HISS+SOC gives V2WRh [P4/mmm] a calculated band gap Eg of 0.00 eV.

HISS predicts that SrMg2Rh(11-20) surface [R3m] (thickness t = 9.2 Å) has a calculated band gap Eg of 0.00 eV.

B1WC predicts that SrPdSe2 [Cmcm] has a calculated band gap Eg of 1.19 eV.

HSE06 predicts that Zr3Rh2PdAl3(10-10) surface [P-62m] (thickness t = 6.2 Å) has a calculated band gap Eg of 0.00 eV.

PBEsol predicts that NaAgN2O4 [Fdd2] has a calculated band gap Eg of 2.02 eV.

HSE06 gives a (001) slab of Au2Ag8Zn (around 12 Å in thickness, indices relative to the ordered structure's axes, outermost Ag exchanged for Mg) a calculated band gap Eg of 0.00 eV.

HSE06 gives the (11-20) surface of BaAuGe [P-6m2] (11.1 Å film) a calculated band gap Eg of 0.00 eV.

PBEsol predicts that LaY2In6(10-10) surface [P6/mmm] (thickness t = 7.4 Å) has a calculated band gap Eg of 0.00 eV.

BEEF-vdW gives a (001) slab of MnO2 (approximately 10 Å thick, with Se on the outermost O sites) a calculated band gap Eg of 0.00 eV.

HSE06 predicts that InGaAl2P4 [I-42m] has a calculated band gap Eg of 2.33 eV.

HSE06 predicts that the (100) surface of Pd2Au3Sn2 [C2/m] (13.8 Å film) has a calculated band gap Eg of 0.00 eV.

vdW-DF-C09 predicts that Mn6FeCo5 [Immm] has a calculated band gap Eg of 0.00 eV.

HISS predicts that NiAu5Cu6(010) surface [Cmmm] (thickness t = 11.7 Å) has a calculated band gap Eg of 0.00 eV.

HSE06+D3(BJ) gives a sheet of Ta2CSb2 [R-3m] (1 layer) a calculated band gap Eg of 0.00 eV.

PBEsol predicts that ZnHfN2 [Fdd2] (remark: doubtful: it relaxed to a cell whose proportions differ from the given one's by over 8%) has a calculated band gap Eg of 2.08 eV.

HSE06 predicts that the (101) surface of Y3PdCu2 [P4/mmm] (9.8 Å film) has a calculated band gap Eg of 0.00 eV.

r²SCAN gives Sc3BiSbTe [C2] a calculated band gap Eg of 0.00 eV.

HSE06 predicts that Fe5Si(10-10) surface [P-3m1] (thickness t = 10.2 Å) has a calculated band gap Eg of 0.00 eV.

HSE06 predicts that La5Cu4Zn(101) surface [P4/mmm] (thickness t = 10.6 Å) has a calculated band gap Eg of 0.00 eV.

DD-RSH-CAM predicts that Cs2Rb2HgBi2 [R-3m] has a calculated band gap Eg of 1.23 eV.

HSE06 predicts that Y3NiGa3Si2(10-10) surface [P-62m] (thickness t = 5.9 Å) has a calculated band gap Eg of 0.00 eV.

HSE06 predicts that the (010) surface of HgZnS2 [Pmc21] (20.7 Å film) has a calculated band gap Eg of 1.83 eV.

PBEsol predicts that La2Co2Ge2N(010) surface [C2/m] (thickness t = 9.8 Å) has a calculated band gap Eg of 0.00 eV.

PBEsol gives UPd2Ge2 [I4/mmm] (remark: not the ground state) a calculated band gap Eg of 0.00 eV.

vdW-DF2 predicts that B4PAsSb2(11-20) surface [R3m] (thickness t = 8.7 Å) has a calculated band gap Eg of 0.43 eV.

r2SCAN+rVV10 gives the (100) surface of Cd2Zn3S4Se [Imm2] (7.9 Å film) a calculated band gap Eg of 2.26 eV.

LDA predicts that Pb4CdS3Se2(11-20) surface [R3m] (thickness t = 6.2 Å) (remark: doubtful: the cell's symmetry or starting geometry may have kept it from a lower structure) has a calculated band gap Eg of 0.58 eV.

PBEsol+DMFT predicts that Y6MoSb2 [P-62m] has a calculated band gap Eg of 0.00 eV.

r2SCAN+D3(BJ) predicts that TiCu2Al [Fm-3m] has a calculated band gap Eg of 0.00 eV.

PBEsol predicts that Y4N2STeSe [Cm] has a calculated band gap Eg of 0.89 eV.

HSE06 gives YbZnSn(10-10) surface [P63mc] (thickness t = 15.9 Å) a calculated band gap Eg of 0.00 eV. As measured, bulk YbZnSn (P63mc) has a band gap of 0 eV (metallic, no gap).

HSE06 predicts that the (110) surface of Mg5Ni [P4/mmm] (8.8 Å film) has a calculated band gap Eg of 0.00 eV.